Task: estimate the r2SCAN result for trigonal Cu₂ZrP₂ [No. 164] (+4.5% axial strain along [0001] at fixed cross-section).
Answer: lowest zone-center optical phonon frequency (negative if imaginary) 101.9 cm-1

Task: estimate the r2SCAN result for Cu3Au-type PdCu₃ (external pressure of 3 GPa).
Answer: unit-cell parameter a 3.651 Å, calculated density 10.13 g/cm3 and average nearest-neighbor distance 2.582 Å
When PdCu3 (L1_2 (AuCu3 type), Pm-3m) at ambient pressure is measured, a = 3.7 Å (composition approximate).

Q: What does PET-OMAD-S (machine-learned potential) give for rhombohedral Y₂SnS [No. 166]?
A: The enthalpy of formation is -1.4 eV/atom.

Q: What does vdW-DF2 give for rhombohedral NaSr₂TlCl₆ [No. 146]?
A: The enthalpy of formation is -2.4 eV/atom.

Q: What does r2SCAN give for trigonal Cd₃MgSTe₃ [No. 156]?
A: The atomic volume is 32 A^3/atom.

Q: What does r2SCAN give for orthorhombic tin diselenide (SnSe₂) [No. 43]?
A: The theoretical band gap is 1.7 eV.
Experiment gives SnSe2 (1T layered hexagonal (trigonal), P-3m1) a band gap of 1.21 eV (77.6 K, scanning tunneling spectroscopy).

Task: estimate the PBE0-1/3 result for In7AlP8 [R3m].
Answer: theoretical band gap 2.7 eV

Task: estimate the PBEsol result for trigonal InAl₃P₃Sb [No. 156].
Answer: C13 37.76 GPa, C33 144.2 GPa, C44 28.06 GPa, VRH Poisson's ratio 0.286, HV (empirical estimate) 5.306 GPa and polycrystalline P-wave velocity 5.710 km/s

Q: What does PET-OMat-S (machine-learned potential) give for trigonal Ga₂AlPSb₂ [No. 156] ((101̄0)-plane biaxial strain: +1%)?
A: The lowest zone-center optical phonon frequency (negative if imaginary) is 43.13 cm-1.

Q: What does r2SCAN+rVV10 give for ZrHfMo [I4mm]?
A: The atomic volume is 20 A^3/atom.

Q: What does TPSS give for GaAl2BAs4 [P3m1]?
A: The enthalpy of formation is -0.2 eV/atom.

Task: estimate the PBEsol result for tetragonal Zn₂GeSiN₄ [No. 121].
Answer: compression modulus 200 GPa

Q: What does HSE06+D3(BJ) give for rhombohedral carbon disulfide (CS₂) [No. 167] (external pressure of 8 GPa)?
A: The lowest zone-center optical phonon frequency (negative if imaginary) is 38.32 cm-1.

Task: estimate the optB88-vdW+U result for Sr4AgAs [P2/m].
Answer: theoretical band gap 0.0 eV

Q: What does PBEsol give for rhombohedral Zr₂PdAl₃ [No. 166]?
A: The atomic volume is 17 A^3/atom.

Task: estimate the PBEsol result for orthorhombic Rb₂Na₂TiSe₄ [No. 21] (remark: doubtful).
Answer: electron effective mass m* 1.74 m_e